First-principles data

compound, space group, system, method, remark, result, measured
Ta₃Hf₄C₇, "C2/m, monoclinic", -, r2SCAN meta-GGA, -, N(E) within ~0.4 eV of EF 0.230 states/eV per atom, -
AlPt₃, "I4/mcm, tetragonal", "Fe_Al defect, 1 in 8", r2SCAN meta-GGA, doubtful, net μ_spin per cell 4.925 μ_B, -
CuMgP, "P6₃/mmc, hexagonal", -, r2SCAN meta-GGA, -, formation energy per atom -0.5 eV per atom, -
(110)-oriented AlTi₂HfN surface, "Cmcm, orthorhombic", 11.9 Å film, DFT (PBEsol), -, surface energy γ 2.5 J/m2, -
Na₃H₂I, -, "(100) thin film, about 9 Å thick (on the ordered crystal's own axes), with Ag for the outermost Na", DFT-LDA, -, calculated energy gap 1.8 eV, -
trirutile VTa₂O₆, -, "Sc_V defect, 1 in 4", HSE06 hybrid DFT, not the ground state, calculated maximum gap around the Fermi energy 1.013 eV; calculated highest occupied to lowest unoccupied eigenvalue gap 0.000 eV; maximum site-projected spin moment 2.563 μ_B, -
(100)-oriented RuNiBaGe₂ surface, "I-4m2, tetragonal", 8.1 Å film, HSE03, doubtful: it includes the strain energy of another functional's geometry, surface energy γ 1.1 J/m2, -
1T-niobium(IV) sulfide, "P-3m1, trigonal", "Se_S defect, 2.78% Se", GFN1-xTB (tight binding), doubtful: it relaxed to a cell whose proportions differ from the given one's by over 8%, N(E) within ~0.4 eV of EF 0.883 states/eV per atom, -
Sc8CN3S3, R-3m, "neutral N vacancy, 30-atom cell, from the pure elements", HSE06 hybrid DFT, doubtful: it includes the strain energy of another functional's geometry, defect formation energy 4.4 eV, -
IrZr₆Sb₂, "P-62m, hexagonal", "As_Sb defect, 25% As", BEEF-vdW, -, N(E) within ~0.4 eV of EF 0.825 states/eV per atom, -
(11-20)-oriented ordered AlP₀.₅As₀.₅ surface, "P-6m2, hexagonal", 9.1 Å film, DFT (PBEsol), -, average nearest-neighbor distance ⟨dNN⟩ 2.336 Å; film thickness (nucleus to nucleus) 9.207 Å; shortest interatomic distance d_min 2.270 Å, -
TiW7, P4/mmm, "V substituting for Ti, 1 in 4", DFT (PBEsol), -, N(E) within ~0.4 eV of EF 0.421 states/eV per atom, -
CsHg2GaSe4, -, "(001) film, about 9 Å thick (on the ordered crystal's own axes)", HSE06 hybrid DFT, -, calculated energy gap 2.6 eV, -
(010)-oriented In₂Ni surface, "Fddd, orthorhombic", 7.0 Å film, r2SCAN meta-GGA, -, surface energy γ 0.8 J/m2, -
(010)-oriented ZnY₆Se₅ surface, "C2/m, monoclinic", 6.1 Å film, r2SCAN meta-GGA, -, average nearest-neighbor distance ⟨dNN⟩ 2.806 Å; film thickness (nucleus to nucleus) 4.227 Å; shortest interatomic distance d_min 2.711 Å, -
MnBiS2Br, C2/m, "(100) surface, 12.5 Å film", HSE06 hybrid DFT, not the ground state, surface energy γ 0.3 J/m2, -
NaCuTiF6, P312, -, MS1, -, me* 5.57 m0, -
YScCSe, P63mc, "(11-20) surface, 7.2 Å film", HSE06 hybrid DFT, -, calculated direct band gap 1.872 eV, -
(010)-oriented CoFeLa₂CGe₂ surface, "Cm, monoclinic", 6.0 Å film, DFT-LDA, doubtful: it includes the strain energy of another functional's geometry, surface energy γ 1.8 J/m2, -
(010)-oriented Bi₃Ca₂ surface, "C2/m, monoclinic", 9.0 Å film, DFT-LDA, doubtful: it includes the strain energy of another functional's geometry, surface energy γ 0.8 J/m2, -
ZnYMgCa, "F-43m, cubic", "Al_Zn defect, 1 in 8", AM05, -, N(E) within ~0.4 eV of EF 0.738 states/eV per atom, -
(010)-oriented SnCu₂Ca₂ surface, "C2/c, monoclinic", 8.4 Å film, r2SCAN meta-GGA, -, work function φ 3.2 eV, -
RhLa₈Ge₅, "I-4, tetragonal", "neutral Rh_La defect (9-fold site), 28-atom cell", r2SCAN meta-GGA, -, N(E) within ~0.4 eV of EF 0.560 states/eV per atom, -
(100)-oriented ordered Mg₀.₅Zn₀.₅O surface, "Pmmn, orthorhombic", 7.5 Å film, DFT (PBEsol), -, surface energy γ 2.0 J/m2, -
WPt2Cu, Cmmm, -, r2SCAN meta-GGA, -, cell volume per atom 14 Å³/atom, -
ZnPt₂Y, "P4/mmm, tetragonal", -, HSE06 hybrid DFT, -, N(E) within ~0.4 eV of EF 0.196 states/eV per atom, -
TaW3S3Se5, Pm, "neutral Se-on-S antisite (site 1 of 3), 24-atom cell, from the pure elements", PET-OMat-S (machine-learned potential), doubtful: it includes the strain energy of another functional's geometry, defect formation energy 0.5 eV, -
dinickel orthosilicate spinel, -, "Se_Ni defect, 1 in 8", HSE06 hybrid DFT, -, calculated maximum gap around the Fermi energy 2.849 eV; calculated highest occupied to lowest unoccupied eigenvalue gap 2.849 eV; net μ_spin per cell 14 μ_B; maximum site-projected spin moment 1.758 μ_B, -
Al₃Ni₂Ce, "P6/mmm, hexagonal", -, r2SCAN meta-GGA, -, unit-cell edge length a 5.253 Å; unit cell dimension c 4.019 Å, "a = 5.329, c = 4.052 Å (polycrystal, powder X-ray diffraction)"
PtSeTe, "P-3m1, trigonal", "two-dimensional crystal, 2 layers", vdW-DF-C09, -, N(E) within ~0.2 eV of EF 0.339 states/eV per atom, -
Ni2CuAl, Pmmm, "(110) surface, 10.3 Å film", DFT (PBEsol), -, surface energy γ 1.9 J/m2, -
NbSe2Br2, C2/m, "Te substituting for Se (site 1 of 2), 1 in 20", HSE06+SOC, -, calculated maximum gap around the Fermi energy 1.663 eV; calculated highest occupied to lowest unoccupied eigenvalue gap 1.663 eV, -